NiCu2Y6Mg3 [Cmmm], +0.5% biaxial strain in the (010) plane by PET-OMat-S (machine-learned potential) (remark: without LO-TO splitting) → top optical phonon 228 cm-1
MgCaLi2Br5Cl [P1] by r2SCAN meta-GGA → density 3.359 g/cm³, mean distance to the nearest neighbour 2.621 Å, lattice constant a 6.821 Å, lattice constant b 6.822 Å, lattice constant c 7.371 Å, mean distance from Cl to its 4 nearest neighbours 2.657 Å
WMoIrPt [Pmmm] by PET-OMAD-S (machine-learned potential) → shear modulus (Hill average) 177.7 GPa, Young's modulus (Hill average) 447.3 GPa, Poisson's ratio (Hill average) 0.258, longitudinal speed of sound in a polycrystal 5.397 km/s, transverse speed of sound in a polycrystal 3.081 km/s, elastic Debye temperature 415.2 K
CuRh5 [P4/mmm] by r2SCAN meta-GGA → lowest optical phonon at the zone centre (negative if imaginary) 90.80 cm⁻¹
CsCl-type InRh, -1.6% biaxial strain in the (110) plane by DFT-LDA → volume 15.6 Å³/atom; vs lab value: unstrained InRh (Pm-3m): volume 16.32 Å³/atom (diffraction)
CdAg2SiSe4 [I-42m], +0.5% uniaxial strain along [001] by HSE06 hybrid DFT → theoretical band gap 1.34 eV
MoSiC2 [R3m] by DFT (PBEsol) → elastic Debye temperature 632.3 K
HfAl2Mn3 [P4/mmm], +5.4% shear strain between [100] and [001] by r2SCAN meta-GGA → lowest optical phonon at the zone centre (negative if imaginary) 112.3 cm⁻¹
CdPSeS2 [C2/m] by rVV10 → volume 24.1 Å³/atom
MoHfWO6 [P1] by r2SCANh (remark: not the ground state) → largest spin moment on one atom 0.951 μB
ordered ZnS0.5Se0.5 [P3m1], +1% biaxial strain in the (0001) plane, other dimensions held by r2SCAN meta-GGA → energy relative to the unstrained cell 2.030 meV/atom, mean in-plane stress, positive in tension 1.622 GPa
HfPt2S4Se2 [P-3m1] by BEEF-vdW (remark: doubtful: it relaxed to a cell whose proportions differ from the given one's by over 8%) → bulk modulus 26 GPa